Calculated properties

When Tl2GeBr6 in Fm-3m is calculated with HSE06+D3, the calculated smallest direct gap is 1.57 eV, the crystal density is 5.97 g/cm3 and the decomposition energy (negative if stable) is 17 meV atom⁻¹.

We ran r2SCAN+U on monoclinic Fe3CrO6 in #8 and found that its calculated smallest direct gap is 1.91 eV.

We ran HSE06 on beta-GaSe in P63/mmc and found that its calculated smallest direct gap is 1.88 eV. Measurements on it find a smallest direct gap of 1.97 eV (powder, diffuse reflectance).

When cryolite-type K3YF6 in #14 is calculated with HSE06, the calculated smallest direct gap is 8.84 eV.

We ran HSE06 on hexagonal NaBaSb in #194 and found that its calculated smallest direct gap is 1.23 eV.

We ran HSE06 on ZnGeP2 in Pmc21 and found that its calculated smallest direct gap is 1.15 eV, its crystal density is 4.12 g/cm3 and its decomposition energy (negative if stable) is 25 meV atom⁻¹. In the lab, ZnGeP2 (chalcopyrite, I-42d) shows a smallest direct gap of 2.37 eV (298 K) and a density of 4.17 g/cm³.

When orthorhombic CsTi2F9 in #74 is calculated with r2SCAN, the calculated smallest direct gap is 3.59 eV.

We ran PBE on SrTiN2 in P4/nmm and found that its calculated smallest direct gap is 0.84 eV. In the lab, SrTiN2 (P4/nmm) shows a band gap of 1.63 eV (polycrystal, optical absorption edge).